First-principles data

[r2SCAN] La2CoAgIn [P4/mmm, no. 123]: electrons per atom (filled shells, Ag 4d) = 9.8, band centre from the Fermi level (filled shells, Ag 4d) = -4.61 eV, electrons per atom (filled shells, In 5s) = 1.2, band centre from the Fermi level (filled shells, In 5s) = -6.00 eV, electrons per atom (filled shells, In 5p) = 2.2, band centre from the Fermi level (filled shells, In 5p) = -2.14 eV
[r2SCAN] Fe2RhCu [I4/mmm, no. 139]: interband ε2 (3 eV) = 15, interband ε2 (5 eV) = 6.9
[r2SCAN+rVV10] NbP2Se8 [P-4n2, no. 118]: gap slope with pressure = -106 meV/GPa, calculated gap slope with log volume = 1.60 eV, calculated least direct gap slope with log volume = 1.57 eV, hydrostatic bulk modulus = 15.2 GPa
[r2SCAN] ErMn12 [I-4m2, no. 119]: colour CIELAB (L*) = 74, colour CIELAB (a*) = 2, colour CIELAB (b*) = 0.00, colour CIELAB (C*) = 2
[r2SCAN] NiFeSe4 [P21/c, no. 14]: energy above hull = 20 meV/atom, cohesive energy = 3.54 eV/atom, density = 6.95 g/cm³
[r2SCAN] Ti4SnP2S [P-6m2, no. 187]: permittivity at 633 nm (ε1) = -3.5, permittivity at 633 nm (ε2) = 15
[r2SCAN] La3In5 [Cmcm, no. 63]: reflectance (450 nm) = 49 %, reflectance (550 nm) = 52 %, reflectance (633 nm) = 54 %, reflectance (650 nm) = 55 %
[r2SCAN] EuCuP2O7 [P-1, no. 2]: nearest neighbours (P–O) = 1.49 Å, nearest neighbours (Cu–O) = 2.02 Å, nearest neighbours (Eu–O) = 2.39 Å
[r2SCAN+rVV10] K4HCl2F [P2/m, no. 10]: energy above hull = 32 meV/atom, cohesive energy = 3.12 eV/atom, density = 2.06 g/cm³
[r2SCAN] FeNi5Sb [P4/mmm, no. 123], 121Sb Mössbauer spectrum: isomer shift against InSb (Sb) = 1.55 mm/s, quadrupole coupling (Sb) = 4.21 mm/s, field gradient Vzz (Sb) = -9.61 ×10²¹ V/m², field gradient's asymmetry (Sb) = 0.00
[r2SCAN+U] Y2V2O7 [P-1, no. 2]: net moment = 0.2 μB per atom
[r2SCAN] Na3Ag2Sn4 [C2/m, no. 12]: plasma frequency = 3.06 eV, rms Fermi velocity = 7.20 ×10⁵ m/s, resistivity times mean free path = 39.8 ×10⁻¹⁶ Ω m², lowest plasma frequency = 2.03 eV, highest plasma frequency = 3.76 eV, resistivity times mean free path along best axis = 26.0 ×10⁻¹⁶ Ω m²
[r2SCAN] Ba5Pd2AlO11 [Pnma, no. 62]: volume = 16 Å³ per atom
[r2SCAN shifted to the HSE06 gap] CaCuO2 [P21/m]: calculated onset above band gap = 0.16 eV, onset of direct absorption at 10 per μm = 3.20 eV, direct absorption at 589 nm = 0.00 per μm, efficiency of an ideal solar cell 0.5 μm thick by direct absorption = 2.7 %
[r2SCAN] Na2AsS3 [C2/m, no. 12]: field gradient Vzz (As) = 0.67 ×10²¹ V/m², field gradient's asymmetry (As) = 0.98, quadrupole coupling size (As) = 5.02 MHz, highest NQR line (As) = 2.88 MHz
[r2SCAN] Sr3Ir4Zn4 [I-43m, no. 217]: permittivity at 633 nm (ε1) = -11, permittivity at 633 nm (ε2) = 21
[r2SCAN] CaMg5Zn2 [Immm, no. 71]: interband ε2 (0.5 eV) = 48, interband ε2 (0.75 eV) = 40, interband ε2 (1 eV) = 44, interband ε2 (1.25 eV) = 39, interband ε2 (1.5 eV) = 35, interband ε2 (2 eV) = 19
[r2SCAN] TaNbFe [I4mm]: plasma frequency = 4.63 eV, rms Fermi velocity = 5.54 ×10⁵ m/s, resistivity times mean free path = 13.7 ×10⁻¹⁶ Ω m², lowest plasma frequency = 3.89 eV, highest plasma frequency = 4.95 eV, resistivity times mean free path along best axis = 12.0 ×10⁻¹⁶ Ω m²
[r2SCAN] CuZnGa4 [I4/mcm, no. 140]: elastic constant (C11) = 142 GPa, elastic constant (C12) = 29.5 GPa, elastic constant (C13) = 57.1 GPa, elastic constant (C33) = 174 GPa, elastic constant (C44) = 36.5 GPa, elastic constant (C66) = 36.2 GPa
[r2SCAN+rVV10] C20H19F [P-1]: energy above hull = 137 meV/atom, cohesive energy = 5.08 eV/atom, density = 1.35 g/cm³
[r2SCAN] Ti2Zn3 [I4/mmm]: states at the Fermi level = 0.37 per eV per atom
[HSE06] CsLiBaP2O7 [P21/c, no. 14]: calculated band gap = 6.7 eV
[r2SCAN] Ru3Rh [Pmm2, no. 25]: resistivity times mean free path along worst axis = 6.10 ×10⁻¹⁶ Ω m²
[r2SCAN+U shifted to the HSE06 gap] rhombohedral bismuth ferrite [R3c, no. 161]: refractive index at long wavelengths = 2.47, electronic permittivity = 6.10, refractive index at 589 nm = 2.61, birefringence at long wavelengths = 0.089, birefringence at 589 nm = 0.117, Abbe number = 14 [lab value: size of the birefringence 0.34 (at 550 nm, optically negative, 297 K, retardation measured on an oblique cut); BiFeO3 (R3c): refractive index 2.6 (film, at 635 nm, transmission)]